Simulation summary

Crystal & Space group & Case & Functional & Remark & Result & observed \\
\hline
YMnSi & #62 & point defect Mn_i⁰, supercell size: 24 atoms, reference: pure elements & HSE06 & doubtful: it includes the strain energy of another functional's geometry & defect formation enthalpy ΔHf 3.89 eV & - \\
Y8PtGe3Te4 & R-3m & neutral Te vacancy (site 2 of 2), 32-atom cell & r2SCAN+SOC & - & electronic density of states near the Fermi level (within about 0.4 eV) 0.439 states/eV per atom & - \\
(100) MnAg3S4 surface & #121 & thickness t = 14.0 Å & PBEsol & - & surface formation energy 0.40 J/m² & - \\
Co2Pt2Cu & #44 & - & EAM (force field) & - & shear modulus (VRH average) 53.98 GPa; Hill Young's modulus EH 148.2 GPa; VRH Poisson's ratio 0.373; polycrystalline longitudinal sound velocity 4.204 km/s; polycrystalline transverse sound velocity 1.893 km/s; θD^el 273.2 K & - \\
(100) BaCaGe surface & #62 & thickness t = 4.2 Å & PBEsol & - & ionization potential (IP) 2.35 eV & - \\
(010) InAlS2 surface & #46 & thickness t = 13.5 Å & LDA & doubtful: it includes the strain energy of another functional's geometry & surface formation energy 0.48 J/m² & - \\
Ag3Cu4 & #166 & - & r2SCAN+SOC & doubtful: it includes the strain energy of another functional's geometry & formation energy from the elements 0.11 eV per atom & - \\
RaI4 & P-1 & - & PET-MAD-S 1.6 (machine-learned potential) & - & V/N 44.5 Å³ per atom & - \\
Mn2CoNi & #12 & - & r2SCAN & - & polycrystalline transverse sound velocity 3.876 km/s; θD^el 594.0 K & - \\
(010) Ba3Ag2Sn2 surface & #12 & thickness t = 4.9 Å & PBEsol & - & electronic density of states near the Fermi level (within about 0.2 eV) 0.923 states/eV per atom & - \\
SrVSi2O7 & Cmcm & S substituting for O (site 4 of 4), 1 in 28 & PBEsol & - & energy of substitution 3.83 eV & - \\
(111) MoO2 surface & #225 & thickness t = 8.5 Å & PBEsol & - & conduction band minimum below the vacuum level 4.52 eV & - \\
Hf3TaS2Se6 & #10 & - & rVV10 & - & V/N 24.2 Å³ per atom & - \\
MgHfPtPd & #216 & - & OFR2 & doubtful: it includes the strain energy of another functional's geometry & formation energy from the elements -0.88 eV per atom & - \\
β-Y2Si2O7 & #12 & point defect Ti_Si, 1 out of 6 & PBEsol & - & energy of substitution -0.32 eV & - \\
(100) BaPt2Al2 surface & #129 & thickness t = 11.1 Å & r2SCAN+SOC & - & electronic density of states near the Fermi level (within about 0.2 eV) 0.502 states/eV per atom & - \\
(11-20) CuGePSe surface & #160 & thickness t = 13.4 Å & r2SCAN+SOC & - & work function 4.85 eV & - \\
Pt4PdCu4 & #139 & - & SCAN+rVV10 & - & electronic density of states near the Fermi level (within about 0.4 eV) 0.766 states/eV per atom & - \\
Ru2Sn3Pb & #42 & - & BLYP & - & V/N 22.6 Å³ per atom & - \\
HfTa2Ge2 & #127 & - & PBEsol & - & θD^el 364.8 K & - \\
InGa3P2As2 & #25 & point defect Sn_In (next to 2 As and 2 P), 1 out of 4 & MACE-MPA-0 (machine-learned potential) & - & energy of substitution 0.59 eV & - \\
Cr3Ge & Pm-3n & Ga substituting for Ge, 1 in 8 & PBEsol & - & electronic density of states near the Fermi level (within about 0.4 eV) 0.735 states/eV per atom & - \\
(100) CaPdNiP2 surface & #119 & thickness t = 4.0 Å & LDA & - & work function 4.01 eV & - \\
VPd4Ni3Ge4 & #115 & point defect Li_Ni (site 3 of 3), 1 out of 12 & PBEsol & - & electronic density of states near the Fermi level (within about 0.4 eV) 0.534 states/eV per atom; DOS spin polarization near EF -5.52 %; net spin magnetisation per cell 6.733 μ_B; largest atomic spin magnetic moment 1.326 μ_B & - \\
La3LuO6 & #8 & - & MACE-MPA-0 (machine-learned potential) & - & V/N 15.8 Å³ per atom & - \\
(0001) Au2AgZn4 surface & #166 & thickness t = 6.9 Å & GAM & - & surface formation energy 0.60 J/m² & - \\
wolframite-type MgMoO4 & - & - & DD-r2SCANH & - & computed largest energy gap near the Fermi level 4.562 eV; computed occupied-unoccupied gap 4.562 eV & MgMoO4 (C2/m): optical gap = 4.97 eV (the energy at which the edge's Urbach tails converge, from 100 to 500 K, by optical absorption, on a single crystal) \\
Pd3Au3Cu2 & Immm & (100) surface, 7.8 Å film & r2SCAN & - & surface formation energy 1.56 J/m² & - \\
SnSb3 & #166 & point defect Si_Sb, 1 out of 24 & PBEsol & - & energy of substitution 0.66 eV & - \\
Ru2Co4Cu & #156 & - & r2SCAN & - & formation energy from the elements 0.14 eV per atom & - \\
Ba5Mg4Ga & - & (110) film, about 9 Å thick ({110} on the underlying cubic axes), with Sn for the outermost Ga & r2SCAN & - & work function 2.57 eV & - \\
Sc3Rh2 & - & (0001) film, about 11 Å thick & HSE06 & - & work function 2.84 eV & - \\